Computed values

LDA gives Ge<sub>2</sub>C (space group Imma) a V/N of 14.6 Å³/atom. PET-OMat-S (machine-learned potential) gives Ca3Hf3Al2C2 (space group P-4m2) a V/N of 20.6 Å³/atom. PBEsol predicts that TiTaGeSi3 (space group C222) (-3% biaxial strain in the (010) plane) has a V/N of 13.7 Å³/atom. SevenNet-l3i5 (machine-learned potential) predicts that the strontium aluminum zirconium oxide SrAl<sub>2</sub>ZrO<sub>6</sub> (space group I-42m) has a V/N of 10.4 Å³/atom. PET-OMat-S (machine-learned potential) predicts that the titanium tantalum nickel germanide Ti<sub>2</sub>TaNi<sub>3</sub>Ge<sub>3</sub> (space group Amm2) has a V/N of 14.1 Å³/atom. LDA predicts that Ge4SSeTe2 (space group C2/m, no. 12) has a V/N of 22.4 Å³/atom. PBE predicts that the hafnium titanium nitride Hf<sub>2</sub>TiN<sub>3</sub> (space group P-3m1) has a V/N of 11.1 Å³/atom. PET-MAD-S 1.6 (machine-learned potential) predicts that the cobalt nickel arsenide CoNiAs<sub>2</sub> (space group P-3m1) (-2.4% axial strain in the [11-20] direction) has a V/N of 13.6 Å³/atom. r2SCAN predicts that the molybdenum niobium nitride Mo<sub>2</sub>NbN<sub>3</sub> (space group P-6) (+0.75% axial strain in the [0001] direction) has a V/N of 11.1 Å³/atom. PET-MAD-S 1.6 (machine-learned potential) predicts that the potassium bismuth titanium oxide KBiTi<sub>2</sub>O<sub>6</sub> (space group Fm-3m) has a V/N of 11.7 Å³/atom. PBEsol+U gives SrCdZnAs2 (space group P3m1) (+3% biaxial strain in the (0001) plane) a V/N of 24.4 Å³/atom. rev-vdW-DF2 gives MoSn2S6 (space group C2/m) (-1.2% biaxial strain in the (001) plane) a V/N of 21.1 Å³/atom. LDA gives In5P2As2Sb (space group Imm2) (+1.5% biaxial strain in the (001) plane) a V/N of 27.9 Å³/atom. LDA gives PbAs<sub>2</sub>S<sub>2</sub>Te<sub>2</sub> (space group R-3m) a V/N of 24.5 Å³/atom. PBEsol gives intermetallic Fe<sub>5</sub>Co<sub>4</sub>Pd (space group P4/mmm) (under biaxial strain of -0.5% in the (001) plane) a V/N of 11.4 Å³/atom. r2SCAN+rVV10 gives Pb2ZrTiO6 (space group P4/mmm) (at 12 GPa) a V/N of 12.5 Å³/atom. MACE-MPA-0 (machine-learned potential) predicts that the zirconium molybdenum nitride ZrMoN<sub>2</sub> (space group P-3m1) (-1% axial strain in the [1-100] direction) has a V/N of 11.4 Å³/atom. PET-OMAD-S (machine-learned potential) predicts that the scandium gallium aluminum nitride ScGa<sub>2</sub>AlN<sub>4</sub> (space group P3m1) has a V/N of 11.8 Å³/atom. r2SCAN predicts that rock-salt SnTe (space group Fm-3m) has a V/N of 32.3 Å³/atom. In experiments on it, the volume is 31.45 Å³/atom (diffraction). PET-OMat-S (machine-learned potential) gives the manganese iron arsenide MnFeAs (space group P-62m) a V/N of 13.1 Å³/atom. In the lab, it shows a volume of 13.38 Å³/atom (diffraction). PBEsol gives the hafnium titanium aluminum nitride HfTi<sub>3</sub>AlN<sub>3</sub> (space group P-6m2) (+2% axial strain in the [11-20] direction) a V/N of 11.8 Å³/atom. PET-OMat-S (machine-learned potential) gives intermetallic TiNb<sub>3</sub>Ru<sub>8</sub>Al<sub>4</sub> (space group R-3m) (under biaxial strain of +1.2% in the (0001) plane) a V/N of 14.9 Å³/atom. r2SCAN predicts that β-Ge3N4 (space group P63/m) has a V/N of 12.3 Å³/atom. GFN1-xTB (tight binding) gives PbSiGe<sub>6</sub> (space group Amm2) (-0.8% axial strain in the [010] direction) a V/N of 26.0 Å³/atom.